Computed values

| crystal | space group | method | result | experimental value |
|---|---|---|---|---|
| K4N2Br3 | C2/c | HSE06 | max abs(m) in N atomic spheres 0.15 Bohr magnetons | - |
| Ca2RuNbO6 | P21/m, no. 11 | HSE06 | max abs(m) in Ru atomic spheres 0.65 Bohr magnetons; max abs(m) in O atomic spheres 0.14 Bohr magnetons | - |
| RbK2PtO2 | Pnnm, no. 58 | HSE06 | max abs(m) in Pt atomic spheres 0.43 Bohr magnetons; max abs(m) in O atomic spheres 0.20 Bohr magnetons | - |
| Ba2YbAg5S6 | C2/m, no. 12 | HSE06 | max abs(m) in Yb atomic spheres 0.95 Bohr magnetons | - |
| Rb2CaMnCl6 | Fm-3m | HSE06 | max abs(m) in Mn atomic spheres 4.48 Bohr magnetons | - |
| LaFeO4 | I41/amd | HSE06 | max abs(m) in Fe atomic spheres 2.31 Bohr magnetons | - |
| RaLaCoIrO6 | P1, no. 1 | HSE06 | max abs(m) in Co atomic spheres 2.62 Bohr magnetons; max abs(m) in Ir atomic spheres 0.86 Bohr magnetons; max abs(m) in O atomic spheres 0.16 Bohr magnetons | - |
| MnGaMoO6 | P42nm, no. 102 | HSE06 | max abs(m) in Mn atomic spheres 2.76 Bohr magnetons; max abs(m) in Mo atomic spheres 0.52 Bohr magnetons | - |
| copper germanate | Pbam, no. 55 | HSE06 | max abs(m) in Cu atomic spheres 0.77 Bohr magnetons; max abs(m) in O atomic spheres 0.11 Bohr magnetons | - |
| Cs3Cr2Br9 | P63/mmc, no. 194 | HSE06 | max abs(m) in Cr atomic spheres 2.89 Bohr magnetons | - |
| Sr3CoTaO7 | Aea2, no. 41 | HSE06 | max abs(m) in Co atomic spheres 2.94 Bohr magnetons; max abs(m) in O atomic spheres 0.14 Bohr magnetons | - |
| Rb2NaCuCl6 | Fm-3m, no. 225 | HSE06 | max abs(m) in Cu atomic spheres 0.88 Bohr magnetons; max abs(m) in Cl atomic spheres 0.14 Bohr magnetons | - |
| Ag3F5 | C2/m | HSE06 | max abs(m) in Ag atomic spheres 0.59 Bohr magnetons; max abs(m) in F atomic spheres 0.14 Bohr magnetons | - |
| CoCrV4O12 | P1, no. 1 | HSE06 | max abs(m) in Co atomic spheres 2.57 Bohr magnetons; max abs(m) in Cr atomic spheres 2.44 Bohr magnetons; max abs(m) in V atomic spheres 0.69 Bohr magnetons | - |
| nickel(II) tungstate | C2/m, no. 12 | HSE06 | max abs(m) in Ni atomic spheres 1.72 Bohr magnetons | NiWO4 (P2/c): ordered moment 2.25 μB (single crystal, for Ni, single-crystal neutron diffraction) |
| Na3UO4 | P2/c | HSE06 | max abs(m) in U atomic spheres 0.85 Bohr magnetons | - |
| Mn5Si4O14 | P-1 | HSE06 | max abs(m) in Mn atomic spheres 4.15 Bohr magnetons | - |
| Ba6AgSb2I3 | C2/m, no. 12 | HSE06 | max abs(m) in Ag atomic spheres 0.13 Bohr magnetons | - |
| Ca5Ge3F | I4/mcm, no. 140 | HSE06 | max abs(m) in Ge atomic spheres 0.12 Bohr magnetons | - |
| Rb3LiCu2Cl8 | C2/m | HSE06 | max abs(m) in Cu atomic spheres 0.69 Bohr magnetons | - |
| Fr2CrI4 | I4/mmm, no. 139 | HSE06 | max abs(m) in Cr atomic spheres 3.78 Bohr magnetons | - |
| MnVCl6 | P1 | HSE06 | max abs(m) in Mn atomic spheres 3.80 Bohr magnetons; max abs(m) in V atomic spheres 1.71 Bohr magnetons | - |
| Ba2YCu3O6F | Pmmm | HSE06 | max abs(m) in Cu atomic spheres 0.68 Bohr magnetons | - |
| AgRhF5 | C2/c, no. 15 | HSE06 | max abs(m) in Rh atomic spheres 0.53 Bohr magnetons | - |